According to PET-OMat-S (machine-learned potential), Ti2ZnN (C2/m) has a V/N of 13.2 Å³/atom.
According to r²SCAN, Co4Ti3Mn (Im-3m) has a V/N of 12.8 Å³/atom.
At the PET-MAD-S 1.6 (machine-learned potential) level, CaCu2SiSe2Te2 (C2) shows a V/N of 25.8 Å³/atom.
Experimentally, BiVO4 (I41/amd) has a volume of 14.63 Å³/atom (diffraction). At the LDA level, tetragonal zircon BiVO4 (I41/amd) shows a V/N of 13.7 Å³/atom.